Simulation summary

- Si (space group Ia-3), +1.5% biaxial strain in the (110) plane: PBEsol (remark: metallic, and in good metals electrons carry most of the heat; the lattice part leaves out scattering by electrons, so may be too high) lowest q = 0 optical phonon frequency ν<sub>opt</sub> (minus sign if imaginary) 151.4 1/cm, direction-averaged lattice contribution to the thermal conductivity at 300 K 17.05 W/m-K, directionally averaged lattice thermal conductivity at 300 K without isotope scattering 17.38 W/m-K; vs expt.: unstrained Si (Ia-3): thermal conductivity 20 W/(m K) (polycrystal, 300 K, measured total)
- Rb2KTlBr4 (space group P2/m): HSE06 lowest q = 0 optical phonon frequency ν<sub>opt</sub> (minus sign if imaginary) 30.52 1/cm
- RbBaSrO<sub>6</sub>Cl (space group R3m): r2SCAN lowest q = 0 optical phonon frequency ν<sub>opt</sub> (minus sign if imaginary) 113.4 1/cm, mean high-frequency relative permittivity 3.293, directionally averaged long-wavelength refractive index 1.815
- NbRh<sub>5</sub> (space group Cmmm), biaxially strained by +2.4% in the (001) plane: r2SCAN lowest q = 0 optical phonon frequency ν<sub>opt</sub> (minus sign if imaginary) 122.3 1/cm
- CsAsTe<sub>2</sub> (space group R3m): PET-MAD-S 1.6+D3(BJ) (machine-learned potential) lowest q = 0 optical phonon frequency ν<sub>opt</sub> (minus sign if imaginary) 46.07 1/cm
- CuHg<sub>2</sub>ScSe<sub>4</sub> (space group I-4): PBEsol lowest q = 0 optical phonon frequency ν<sub>opt</sub> (minus sign if imaginary) 27.54 1/cm
- Zr<sub>2</sub>TiNb<sub>6</sub> (space group Fmmm), at 9 gigapascals: PBEsol lowest q = 0 optical phonon frequency ν<sub>opt</sub> (minus sign if imaginary) 98.68 1/cm
- stibnite (Sb<sub>2</sub>S<sub>3</sub>): HSE06+D3(BJ) lowest q = 0 optical phonon frequency ν<sub>opt</sub> (minus sign if imaginary) 29.10 1/cm
- MnAs<sub>2</sub> (space group Pnnm): PBEsol lowest q = 0 optical phonon frequency ν<sub>opt</sub> (minus sign if imaginary) 104.3 1/cm
- CaRhSi<sub>5</sub> (space group P4/mmm): PBEsol lowest q = 0 optical phonon frequency ν<sub>opt</sub> (minus sign if imaginary) -169.0 1/cm
- Pd3MoSe5 (space group R3): PBEsol lowest q = 0 optical phonon frequency ν<sub>opt</sub> (minus sign if imaginary) 56.25 1/cm
- SrGdZn<sub>2</sub>Ga<sub>2</sub> (space group P-3m1): PET-OMat-S (machine-learned potential) lowest q = 0 optical phonon frequency ν<sub>opt</sub> (minus sign if imaginary) 75.23 1/cm